{"compound": "MgO₆Sc₂Sn", "space_group": "P-6m2", "method": "PBEsol", "effective mass of electrons [m0]": 0.62}
{"compound": "GaIn₅Sb₆", "space_group": "P3m1", "method": "PET-OMAD-S+D3(BJ) (machine-learned potential)", "enthalpy of formation [eV/atom]": 0.0}
{"compound": "NiPdSe₂", "space_group": "Pnnm", "method": "PBEsol", "atomic volume [Å³/atom]": 17}
{"compound": "NiPdSiSr", "space_group": "R3m", "method": "SOGGA", "atomic volume [Å³/atom]": 19}
{"compound": "C₈H₈Fe₂N₈O₄S₂", "space_group": "P-1", "system": "external pressure of 0.5 GPa", "lab value": "C8H8Fe2N8O4S2 (P-1) at ambient pressure: volume 12.20 Å³/atom (183 K, diffraction)", "method": "PET-OMat-S+D3(BJ) (machine-learned potential)", "atomic volume [Å³/atom]": 12}
{"compound": "CaGe₂P₂", "space_group": "R-3m", "system": "-0.8% (0001) biaxial strain", "method": "PBEsol", "atomic volume [Å³/atom]": 20}
{"compound": "MoNb₂Te₆", "space_group": "C2/m", "system": "-0.5% (100) biaxial strain", "method": "r²SCAN+D3(BJ)", "longest Nb–X distance (X = first-shell neighbor) [Å]": 3.229, "lattice strain Δd/d0 of the (100) planes [%]": 0.342}
{"compound": "wurtzite indium(III) arsenide", "space_group": "P6₃mc", "lab value": "a = 4.274 Å (wurtzite); InAs (cubic, F-43m): density 5.667 g/cm³ (300 K)", "method": "r2SCAN", "mass per unit volume [g/cm^3]": 5.530, "mean NN distance [Å]": 2.643, "a-axis length [Å]": 4.310, "c-axis length [Å]": 7.082, "average nearest-neighbor distance at the 4-coordinate As site [Å]": 2.645}
{"compound": "Ni4CuAgIn6", "space_group": "P2/m", "method": "PBEsol", "atomic volume [Å³/atom]": 18}
{"compound": "MgZnHfO4", "space_group": "Imma", "method": "HSE06", "theoretical minimum direct band gap [eV]": 5.123}
{"compound": "carbon dioxide (CO₂)", "space_group": "P4₂/mnm", "method": "rVV10", "remark": "doubtful", "reciprocal of the direction-averaged inverse hole effective mass [m0]": 3.164}
{"compound": "rock-salt titanium monocarbide", "system": "ε = +1% along [110], all other strain components zero", "method": "PBEsol", "theoretical VBM–CBM gap [eV]": 0.0}